Calculated properties

## ordered Sr0.75Ca0.25Se2 in P2, monoclinic, +2.4% uniaxial strain along [001], other dimensions held
hybrid DFT (HSE06) results
remark: without LO-TO splitting
highest zone-center phonon: 262 cm-1

## Nb2FePtSn2 in I-42d, tetragonal, +3% biaxial strain in the (100) plane, other dimensions held
DFT-PBEsol results
remark: without LO-TO splitting
highest zone-center phonon: 246 cm-1

## TiMoGe2Si2 in Amm2
CHGNet 0.3.0 (machine-learned potential) results
remark: without LO-TO splitting
highest zone-center phonon: 264 cm-1

## LaAg2Si2 in I4/mmm, tetragonal
hybrid DFT (HSE06) results
remark: without LO-TO splitting
highest zone-center phonon: 437 cm-1

## Ba4BiP3O10 in P1, triclinic
SevenNet-0+D3(BJ) (machine-learned potential) results
remark: without LO-TO splitting
highest zone-center phonon: 841 cm-1

## RuGe2 in Pnnm, on the lattice of PtGe2
PET-OMat-S (machine-learned potential) results
remark: without LO-TO splitting
highest zone-center phonon: 331 cm-1

## Mg2ZnTe3 in P63/mcm, hexagonal
DFT (r2SCAN) results
remark: without LO-TO splitting
highest zone-center phonon: 278 cm-1

## Si3C in Imm2, orthorhombic
CHGNet 0.3.0 (machine-learned potential) results
remark: without LO-TO splitting
highest zone-center phonon: 818 cm-1

## Co2SbAsS2 in P21, monoclinic, +3% uniaxial strain along [001]
PET-OMat-S+D3(BJ) (machine-learned potential) results
remark: without LO-TO splitting
highest zone-center phonon: 380 cm-1

## GaAl2As3 in Immm, orthorhombic
DFT (r2SCAN) results
remark: without LO-TO splitting
highest zone-center phonon: 239 cm-1

## NbCu2 in I4/mmm
BEEF-vdW results
remark: without LO-TO splitting
highest zone-center phonon: 210 cm-1

## Al4GaNAs4 in I-4, tetragonal
GFN1-xTB (tight binding) results
remark: without LO-TO splitting
highest zone-center phonon: 467 cm-1

## BN in P-6m2, -1.5% uniaxial strain along [1-100]
rVV10 results
remark: without LO-TO splitting
highest zone-center phonon: 1373 cm-1
experimental value: unstrained BN (hexagonal, P63/mmc): highest zone-centre phonon = 1370 cm⁻¹ (Lorentz oscillator parameters from literature infrared data)

## Fe2P-type CoNiP
DFT-PBEsol results
remark: without LO-TO splitting
highest zone-center phonon: 446 cm-1

## LiRhS2 in P-3m1, trigonal, +4.5% shear strain between [0001] and [1-100]
DFT (r2SCAN) results
remark: without LO-TO splitting
highest zone-center phonon: 332 cm-1

## HfSSe in C2/m, monoclinic
optPBE-vdW results
remark: without LO-TO splitting
highest zone-center phonon: 302 cm-1

## AgInAt4 in I-4, tetragonal, -1.6% biaxial strain in the (001) plane
DFT-PBEsol results
remark: without LO-TO splitting
highest zone-center phonon: 150 cm-1

## Pt5In in P-62m, hexagonal, +0.8% biaxial strain in the (0001) plane
DFT-PBEsol results
remark: without LO-TO splitting
highest zone-center phonon: 183 cm-1

## TiWCoCu in Pmmm, orthorhombic, +1% uniaxial strain along [001]
HISS results
remark: without LO-TO splitting
highest zone-center phonon: 356 cm-1

## aluminum monotelluride in Fm-3m, cubic, +1.5% uniaxial strain along [001]
DFT-PBEsol results
remark: without LO-TO splitting
highest zone-center phonon: 160 cm-1

## NiAs-type PtSn in P63/mmc, hexagonal, -0.8% biaxial strain in the (11-20) plane
DFT-PBEsol results
remark: without LO-TO splitting
highest zone-center phonon: 199 cm-1

## B1 indium(III) phosphide, +0.5% biaxial strain in the (110) plane
DFT (r2SCAN) results
remark: without LO-TO splitting
highest zone-center phonon: 159 cm-1
experimental value: unstrained InP (zinc blende, F-43m): highest zone-centre phonon = 305 cm⁻¹ (single crystal, 300 K, Raman scattering)

## Ga4P2AsSb in P3m1, +1% uniaxial strain along [1-100]
SG4 results
remark: without LO-TO splitting
highest zone-center phonon: 361 cm-1

## Ni8Al3C in P422, tetragonal
DFT-PBEsol results
remark: without LO-TO splitting
highest zone-center phonon: 537 cm-1